Simulation summary

Q: What does DFT (PBEsol) give for NaCd$_{2}$GaSe$_{4}$ (space group I$\bar{4}$)?
A: The lowest optical phonon at the zone centre (negative if imaginary) is 40.54 cm⁻¹.

Task: estimate the hybrid DFT (HSE06) result for Os$_{2}$O$_{5}$ (space group C2/m).
Answer: formation energy -0.70 eV per atom

Q: What does hybrid DFT (HSE06) give for LiYSn$_{2}$ (space group I4/mmm)?
A: The formation energy is -0.56 eV per atom.

Task: estimate the TM result for TiAl$_{2}$ (space group P6/mmm).
Answer: volume 15.7 Å³ per atom
In the lab, TiAl2 (Cmmm) shows a volume of 16.09 Å³/atom (diffraction).

Task: estimate the PBE0 result for InAl$_{3}$P$_{2}$Sb$_{2}$ (space group Cmm2).
Answer: shear modulus (Hill average) 37.05 GPa, Young's modulus (Hill average) 93.88 GPa, Poisson's ratio (Hill average) 0.267, Vickers hardness (empirical estimate) 5.595 GPa, longitudinal speed of sound in a polycrystal 5.375 km/s and transverse speed of sound in a polycrystal 3.031 km/s

Q: What does hybrid DFT (HSE06) give for MnGa$_{4}$ (space group Im$\bar{3}$m) (biaxial ε$_{∥}$ = +2%, (111) plane)?
A: The volume is 18.8 Å³ per atom.

Task: estimate the DFT (PBEsol) result for Ti$_{3}$NbN$_{2}$ (space group Imm2).
Answer: lowest optical phonon at the zone centre (negative if imaginary) 194.8 cm⁻¹, electron-phonon coupling constant λ 0.535 and electrons' mean free path at 300 K 3.048 nm

Task: estimate the PET-MAD-S 1.6+D3(BJ) (machine-learned potential) result for YTeBr (space group Pmmn) (+1% biaxial strain in the (001) plane).
Answer: energy relative to the unstrained cell 1.793 meV/atom and mean in-plane stress, positive in tension 0.814 GPa